Pt-Sn compound PtSn4 (Ccce), +0.75% biaxial strain in the (001) plane
functional: LDA
mean atomic volume: 23.1 Å³ per atom
experimental value: unstrained PtSn4 (Ccce): volume = 23.39 Å³/atom (diffraction)

ordered AlAs0.6Sb0.4 (R3m)
functional: PBE
formation energy from the elements: -0.32 eV/atom

zinc indium lead oxide ZnIn2PbO6 (P-6m2)
functional: HSEsol
theoretical band gap: 0.00 eV

IrO2, sheet, +2% biaxial strain in its plane
functional: r²SCAN+SOC
remark: doubtful
E_strained − E_unstrained: 14.02 meV atom⁻¹

AlGaNAs (Cm), Cm order with 56% unlike pairs
functional: r2SCAN
DOS within ~0.4 eV of E_F: 0.105 states/eV per atom
energy relative to the Cm ordering with 67% unlike pairs: -24.26 meV atom⁻¹

ZnSiN2 (zinc silicon nitride) (R3m)
functional: PBE
softest optical mode frequency at q = 0 (negative if unstable): 172.9 cm⁻¹

Ti6BiSb (P-6m2)
functional: RPBE
theoretical band gap: 0.00 eV

ordered Zr0.5Ti0.5O2 (Cmmm), -0.8% biaxial strain in the (100) plane
functional: rigid-ion Morse (force field)
softest optical mode frequency at q = 0 (negative if unstable): 173.4 cm⁻¹

tin zinc oxide SnZnO2 (P4mm)
functional: PBE+D3
theoretical E_g^dir: 1.824 eV

rock-salt HfC (Fm-3m)
functional: LDA
DOS within ~0.2 eV of E_F: 0.143 states/eV per atom

Ge4WSiO8 (P2/m)
functional: RPBE
remark: doubtful: it includes the strain energy of another functional's geometry
formation energy from the elements: -1.33 eV/atom

zinc-blende gallium nitride, +1.5% uniaxial strain along [111]
functional: MACE-MPA-0 (machine-learned potential)
remark: without LO-TO splitting
maximum zone-center phonon frequency (no LO-TO splitting): 494 cm⁻¹
experimental value: unstrained GaN (F-43m): highest zone-centre phonon = 552 cm⁻¹

2H delafossite copper indium oxide
functional: PBE
bulk modulus K: 120 GPa

Nb2Se3S, sheet
functional: MS2
DOS within ~0.2 eV of E_F: 0.768 states/eV per atom

lithium tantalum niobium oxide Li2TaNbO6 (R3)
functional: PBE
mean atomic volume: 10.8 Å³ per atom

platinum cobalt silicide PtCoSi4 (R-3m)
functional: MS2
theoretical band gap: 0.00 eV

1T-iridium ditelluride, +3% biaxial strain in the (0001) plane
functional: PBE+D3(BJ)
DOS within ~0.2 eV of E_F: 0.614 states/eV per atom
mean carrier speed at the Fermi energy: 5.602 10⁵ m/s
E_strained − E_unstrained: 20.85 meV atom⁻¹
average of the two in-plane principal stresses (tension taken as positive): 4.475 GPa

NbGe2 (niobium digermanide) (I4/mmm)
functional: PET-OMAD-S (machine-learned potential)
isotropic shear modulus μ (Hill approximation): 94.73 GPa
E_VRH: 231.3 GPa
elastic modulus C11: 205.8 GPa
elastic modulus C12: 122.3 GPa
elastic modulus C13: 75.44 GPa
elastic modulus C33: 288.2 GPa

orthorhombic strontium zirconate (Pnma), -3% uniaxial strain along [010], other dimensions held
functional: r2SCAN
E_strained − E_unstrained: 12.53 meV atom⁻¹
σ (uniaxial, tension positive): -9.570 GPa

monoclinic hafnium oxide, at 5 GPa
functional: PBEsol
longest Hf–X distance (X = first-shell neighbor): 2.199 angstrom
dilatation ΔV/V: -2.875 %

alpha-lithium aluminate, +2% biaxial strain in the (0001) plane
functional: PBE+D3(BJ)
remark: without LO-TO splitting
maximum zone-center phonon frequency (no LO-TO splitting): 694 cm⁻¹

Si (silicon) (Ia-3)
functional: PBEsol
mean atomic volume: 18.1 Å³ per atom
experimental value: volume = 18.26 Å³/atom (diffraction)

tantalum germanide Ta5Ge3 (I4/mcm)
functional: revPBE
DOS within ~0.4 eV of E_F: 0.377 states/eV per atom

Si2CGe (Pmn2_1), +3.6% shear strain between [001] and [010]
functional: MACE-MPA-0 (machine-learned potential)
remark: doubtful: it relaxed to a cell whose proportions differ from the given one's by over 8%
E_strained − E_unstrained: 3.788 meV atom⁻¹
σ_shear: 2.304 GPa

strontium titanium ruthenium oxide Sr3TiRu2O9 (Cmmm), +2.25% uniaxial strain along [100], other dimensions held
functional: PBE
DOS within ~0.4 eV of E_F: 0.354 states/eV per atom
near-E_F spin polarization: -21.46 %
largest local magnetic moment (spin contribution): 1.235 μB
E_strained − E_unstrained: 5.222 meV atom⁻¹
σ (uniaxial, tension positive): 6.121 GPa

TiNbSe4 (Cmmm)
functional: r2SCAN
N(E_F): 0.517 states/eV per atom

Hf2S3O (P21), +2.4% biaxial strain in the (001) plane
functional: PET-MAD-S 1.6 (machine-learned potential)
mean atomic volume: 19.3 Å³ per atom

LaTiO3 (lanthanum titanium trioxide) (P3m1), on the lattice of LaLuO3
functional: rSCAN
DOS within ~0.2 eV of E_F: 0.611 states/eV per atom
near-E_F spin polarization: 99.92 %
largest local magnetic moment (spin contribution): 0.925 μB
experimental value: unstrained LaTiO3 (Pnma): ordered moment = 0.45 μB (for Ti, 10 K, G-type antiferromagnet, powder neutron diffraction)

sodium zinc bromide Na2ZnBr4 (Pnma)
functional: PBEsol
unit-cell parameter a: 14.42 angstrom
b-axis lattice constant: 8.526 angstrom
c lattice constant: 6.699 angstrom
volumetric mass density: 3.475 g/cc
mean nearest-neighbour (NN) spacing: 2.551 angstrom
minimum distance from Na to its nearest neighbors: 2.917 angstrom
experimental value: a = 14.463, b = 8.53, c = 6.766 Å (diffraction, on the paper's own axes)

NaNS2 (Imm2)
functional: MACE-MPA-0 (machine-learned potential)
remark: doubtful: it relaxed to a cell whose proportions differ from the given one's by over 8%
softest optical mode frequency at q = 0 (negative if unstable): 40.47 cm⁻¹

Se3Cl2 (P2_1/c), +1.2% uniaxial strain along [100]
functional: PBE+D3(BJ)
remark: doubtful
harmonic mean of the directional hole effective masses: 1.871 m₀

lithium lutetium gallium sulfide LiLu4GaS8 (F-43m)
functional: PBEsol
volumetric mass density: 5.516 g/cc
mean nearest-neighbour (NN) spacing: 2.444 angstrom
unit-cell parameter a: 10.76 angstrom
average of the 4 shortest interatomic distances from the Ga site: 2.354 angstrom